Calculated properties

At the DFT-r2SCAN level, beta-MoGe2 (space group I4/mmm) (remark: doubtful) shows a resistivity ρ at 300 K of 27 uOhm cm. Measurements on MoGe2 (phase not stated) find a resistivity of 153 μΩ cm.
According to HISS, AsCl5Rb2 (space group I4mm, #107) has a calculated electronic band gap of 4.6 eV.
According to PET-OMAD-S (machine-learned potential), Mo5Ta3 (space group C2, #5) has an atomic volume of 16 Å³ per atom.
At the SCAN level, Li2TiF6 (space group Fm-3m) (remark: doubtful) shows a reciprocal of the direction-averaged inverse hole effective mass of 3.064 m_0.
At the rVV10 level, S5Se5SnTi4 (space group P3m1, #156) (remark: without LO-TO splitting) shows a highest Γ-point phonon frequency of 338 cm⁻¹.
At the HLE17 level, MgScNiCu (space group F-43m) shows an electronic density of states near the Fermi level (within about 0.2 eV) of 0.768 states/eV per atom and a Fermi velocity averaged over the Fermi surface of 4.454 10⁵ m/s.
According to PET-OMAD-S (machine-learned potential), ScInS2 (space group P63/mmc) (-4.5% biaxial strain in the (0001) plane) (remark: without LO-TO splitting) has a highest Γ-point phonon frequency of 377 cm⁻¹.
According to LAK, Cu2NaSe2Tl (space group P-3m1, #164) (remark: doubtful: it includes the strain energy of another functional's geometry) has a ΔH_f of -0.5 eV atom⁻¹.
At the PET-OMAD-S (machine-learned potential) level, InAl2P2N (space group Imm2) shows an isotropic shear modulus μ (Hill approximation) of 45.95 GPa, an isotropic Young's modulus in the Voigt–Reuss–Hill (VRH) scheme of 118.9 GPa, a Voigt-Reuss-Hill Poisson ratio ν_VRH of 0.294, a calculated Vickers hardness (empirical relation) of 6.938 GPa, a longitudinal wave velocity of the polycrystalline aggregate of 6.508 km/s and a transverse acoustic velocity v_T in polycrystalline form of 3.515 km/s.
At the PET-MAD-S 1.6 (machine-learned potential) level, AlGa4P3Sb2 (space group R3m, #160) shows a minimum optical phonon frequency ω_min at the Γ point (imaginary modes negative) of 41.22 cm⁻¹.
At the HSEsol level, beta-HgS shows a calculated smallest direct gap of 0.339 eV. As measured, HgS (F-43m) has an optical gap of 0.54 eV (film, absorption edge from transmission and reflection).
At the DFT-HSE06 level, InN6ScW2 (space group Pm, #6) shows a minimum optical phonon frequency ω_min at the Γ point (imaginary modes negative) of 57.60 cm⁻¹.
According to DFT (LDA), CaMg2Sb2 (space group C2/m, #12) (remark: doubtful) has a CBM effective mass of 0.29 m_0.
According to DFT-HSE06, Al3As6Ga4P (space group R3m, #160) has a calculated electronic band gap of 1.8 eV.
According to PET-MAD-S 1.6 (machine-learned potential), Pb4Se5Sr (space group Immm, #71) (remark: without LO-TO splitting) has a highest Γ-point phonon frequency of 155 cm⁻¹.
At the AM05 level, RhB (space group I4/mmm) shows an electronic density of states near the Fermi level (within about 0.4 eV) of 0.421 states/eV per atom.